DFT results

At the optPBE-vdW level, the strontium chromium oxide SrCrO<sub>2</sub> (No. 123) (+2% biaxial strain parallel to (100), zero out-of-plane strain) shows a maximum atom-resolved spin moment of 3.124 μB, an E<sub>strain</sub> of 7.564 meV/atom and an average in-plane stress (σ<sub>xx</sub> + σ<sub>yy</sub>)/2 (tensile > 0) of 4.508 GPa.
According to r²SCAN, the barium copper silicide BaCu<sub>3</sub>Si (No. 129) has a formation energy from the elements of -0.13 eV atom⁻¹.
According to GGA-PBEsol, the lead bismuth oxide PbBi<sub>2</sub>O<sub>6</sub> (No. 162) (using the CaBi<sub>2</sub>O<sub>6</sub> cell parameters) has a Hill-averaged shear modulus G<sub>H</sub> of 38.69 GPa, a Young's modulus (Voigt–Reuss–Hill average) of 104.5 GPa, an elastic stiffness coefficient c<sub>11</sub> of 220.0 GPa, an elastic stiffness coefficient c<sub>12</sub> of 137.0 GPa and an elastic stiffness coefficient c<sub>13</sub> of 88.80 GPa.
At the r²SCAN level, Mg2Mn2S3Se (Cm) (+3% uniaxial strain along [001], other dimensions held) shows a net magnetic moment μ of 0.00 Bohr magnetons per atom.
According to r2SCAN+D3(BJ), C4H12I4N2 (P-1) (at 3 GPa) has a calculated electronic band gap of 1.86 eV.
At the mBEEF level, Hf<sub>2</sub>ZrSiO<sub>8</sub> (No. 111) shows a median optical excitation energy of 9.702 eV.
At the r²SCAN level, W<sub>2</sub>MoSiC<sub>4</sub> (No. 156) (-3% biaxial strain parallel to (0001)) shows a strain along the (0001) plane normal of 2.122 %.
At the PET-OMat-S (machine-learned potential) level, the vanadium iridium nickel silicide V<sub>2</sub>IrNi<sub>2</sub>Si<sub>4</sub> (No. 156) shows a volume of 14.4 A^3/atom.
When unstrained SiO2 (P42/mnm) is measured, the optical gap is 8.75 eV (single crystal, 290 K, optical absorption threshold). According to GGA-PBEsol, keatite (SiO<sub>2</sub>) (No. 96) (+0.75% strain applied along the [001] axis) has a calculated min. direct gap of 5.611 eV.
At the GGA-PBEsol level, Pb<sub>2</sub>Hg<sub>2</sub>SeTe<sub>3</sub> (No. 25) shows a formation energy from the elements of -0.20 eV atom⁻¹.
According to rev-vdW-DF2, C<sub>16</sub>H<sub>28</sub>N<sub>2</sub>O<sub>2</sub>Zn (No. 5) has a calculated electronic band gap of 2.83 eV.
According to rev-vdW-DF2, SbN<sub>9</sub> (No. 148) has a volume of 14.2 A^3/atom.
According to r2SCAN+rVV10, quaternary Heusler CrFeCoGe (No. 216) has an electronic DOS in a window of about ±0.2 eV centered on the Fermi energy of 0.504 states/eV per atom, an average Fermi velocity of 1.941 10⁵ m/s, a degree of spin polarisation around E<sub>F</sub> of 93.67 %, a Hill-averaged shear modulus G<sub>H</sub> of 74.31 GPa, a Young's modulus (Voigt–Reuss–Hill average) of 200.1 GPa and an elastic stiffness coefficient c<sub>11</sub> of 249.1 GPa.
At the HSE06+D3 level, C<sub>4</sub>H<sub>6</sub>N<sub>6</sub>Se<sub>3</sub> (No. 15) shows a calculated min. direct gap of 2.165 eV.
According to r²SCAN, the lutetium indium gallium nitride Lu<sub>4</sub>InGaN<sub>2</sub> (No. 187) has a bulk modulus K of 106 GPa.
Experiment gives Ca4Ti3O10 (Pbca) a formation enthalpy of -5664.7 kJ/mol (298 K). At the SevenNet-0 (machine-learned potential) level, the calcium titanium oxide Ca<sub>4</sub>Ti<sub>3</sub>O<sub>10</sub> (No. 139) shows a formation energy from the elements of -3.12 eV atom⁻¹.
According to DFT-LDA, the hafnium sulfide Hf<sub>3</sub>S (No. 182) has an electronic DOS in a window of about ±0.2 eV centered on the Fermi energy of 0.493 states/eV per atom, a Hill-averaged shear modulus G<sub>H</sub> of 45.41 GPa, a Young's modulus (Voigt–Reuss–Hill average) of 123.6 GPa, an elastic stiffness coefficient c<sub>11</sub> of 212.5 GPa, an elastic stiffness coefficient c<sub>12</sub> of 111.3 GPa and an elastic stiffness coefficient c<sub>13</sub> of 125.5 GPa.
According to HSE, the lithium thallium niobium oxide Li<sub>2</sub>TlNbO<sub>4</sub> (No. 121) has a density of 5.436 g/cc, an average nearest-neighbour interatomic distance of 2.023 Å, an a of 5.497 Å, a cell parameter along the c axis of 7.585 Å and an average distance from the Li site to its 4 nearest neighbors of 2.147 Å.
According to HSE, the magnesium indium nitride Mg<sub>3</sub>InN<sub>3</sub> (No. 194) has a calculated min. direct gap of 1.019 eV and a hole effective mass m<sub>h</sub>* harmonically averaged over directions of 0.874 m0.
According to HSE12, the nickel gallium phosphide Ni<sub>5</sub>GaP (No. 123) (+1.6% biaxial strain parallel to (100), zero out-of-plane strain) has a calculated electronic band gap of 0.00 eV.
At the r²SCAN level, Y<sub>2</sub>PdMn<sub>3</sub>Ga<sub>4</sub> intermetallic (No. 115) shows a formation energy from the elements of -0.48 eV atom⁻¹.
According to vdW-DF3-opt2, InB<sub>2</sub>N<sub>3</sub> (No. 176) has a calculated electronic band gap of 1.97 eV.
According to GGA-PBEsol, CdGa<sub>2</sub>GeAs<sub>4</sub> (No. 121) has a formation energy from the elements of -0.18 eV atom⁻¹.
At the PBEsol+SOC level, TaPd<sub>5</sub>Zn<sub>4</sub> intermetallic (No. 123) shows an electronic DOS in a window of about ±0.2 eV centered on the Fermi energy of 0.337 states/eV per atom.